DFT results

formula, symmetry, system, functional, result, measured
LiLaO2, P21/c, (110) surface, r2SCAN meta-GGA, specific surface energy 0.8 J/m2, -
Ho3GeTe2, Fddd, -, r2SCAN+rVV10, calculated density 8.39 g/cc; E_hull (compound itself excluded from the hull) -29 meV/atom; N(E_F) 0.31 per eV per atom, -
Au32C, Pm-3m, NSP calculation, r2SCAN meta-GGA, ΔH_f 0.1 eV per atom, -
Cu2HgGeSeS3, Cm, tungsten at the copper position (W_Cu), "r2SCAN, against HSE06's band edges", "deepest defect transition level, from the nearer of the VBM and CBM 0.14 eV", -
hexagonal GaTe, P63/mmc, -, HSE06+D3, calculated E_g 0.6 eV, "GaTe (P63/mmc): smallest direct gap = 1.45 eV (film, optical transmission)"
CuInTe2, I-42d, (101) surface, r2SCAN meta-GGA, specific surface energy 0.4 J/m2, -
ScF2, Fm-3m, no spin, r2SCAN meta-GGA, calculated density 3.88 g/cc; crystal binding energy relative to isolated atoms 5.40 eV per atom; N(E_F) 1.206 per eV per atom, -
stannite CuZn2InS4, I-42m, -, an optimally tuned hybrid with spin-orbit coupling, calculated E_g 2.4 eV, -
Sc2O3, R-3, -, r2SCAN meta-GGA, ΔH_f -3.8 eV per atom, Sc2O3 (Ia-3): formation enthalpy = -1908.7 kJ/mol (298 K)
Ni2Ir, Cmcm, (0 2 1)-oriented surface, r2SCAN+rVV10, specific surface energy 2.9 J/m2, -
Ti15SiO32, P1, -, HSE06 hybrid DFT, calculated E_g 3.9 eV, -
IrCuZn, C2/m, -, r2SCAN meta-GGA, mean atomic volume 13 A^3/atom, -
Si31O60(PO4), C2, -, r2SCAN meta-GGA, ΔH_f -3.0 eV per atom, -
ordered Hf0.25Zr0.75N, Cmmm, -, r2SCAN meta-GGA, shear elastic modulus 161 GPa; tensile modulus 402 GPa, -
La3GaTe2, Fddd, (0 1 0)-oriented surface, r2SCAN meta-GGA, specific surface energy 0.6 J/m2, -
FeSi-type RhGe, -, -, r2SCAN meta-GGA, minimum site-exchange energy of two unlike atoms 2.73 eV, -